{"formula": "AlTaO4", "sg": "Pbcn", "case": "-1% biaxial strain in the (010) plane", "xc": "DFT (PBEsol)", "V/N [Å3/atom]": 9.9, "lab value": "unstrained AlTaO4 (Pbcn): volume 10.06 Å³/atom (diffraction)"}
{"formula": "W2MoO9", "sg": "Cmmm", "case": "ε_biax = +3% in the (001) plane", "xc": "DFT (PBEsol)", "calculated band gap [eV]": 0.23}
{"formula": "Si3Ge2Sn", "sg": "P3m1", "case": "ε_biax = +1.2% in the (0001) plane", "xc": "PBEsol0", "calculated smallest direct gap [eV]": 1.134}
{"formula": "stishovite (SiO2)", "sg": "P42/mnm", "xc": "rSCAN", "remark": "doubtful: it includes the strain energy of another functional's geometry", "formation energy [eV per atom]": -2.94, "lab value": "formation enthalpy -3.0207 eV/atom (stishovite, 298 K)"}
{"formula": "Ta3Nb3Al4", "sg": "Amm2", "case": "on the lattice of Ta3Nb3Ga4", "xc": "r2SCAN meta-GGA", "avg. NN distance r_NN [angstrom]": 2.572, "average Al-site bond length (9 nearest neighbors) [angstrom]": 2.670}
{"formula": "AlCl3", "case": "2D form, biaxial in-plane strain ε = +3%", "xc": "DFT (PBE)", "lowest optical phonon frequency at Γ (imaginary shown as negative) [cm-1]": 97.12}
{"formula": "ordered Zr0.5Ti0.5Si2", "sg": "F222", "case": "ε_biax = -0.8% in the (010) plane", "xc": "DFT (PBEsol)", "N(E) within ~0.2 eV of E_F [states/eV per atom]": 0.347, "strain-induced change in total energy [meV per atom]": 2.860, "average in-plane stress (tensile positive) [GPa]": -3.499}
{"formula": "In2AlP2Sb", "sg": "I-4m2", "case": "ε_biax = -0.75% in the (001) plane", "xc": "DFT-LDA", "strain-induced change in total energy [meV per atom]": 0.820, "average in-plane stress (tensile positive) [GPa]": -0.688}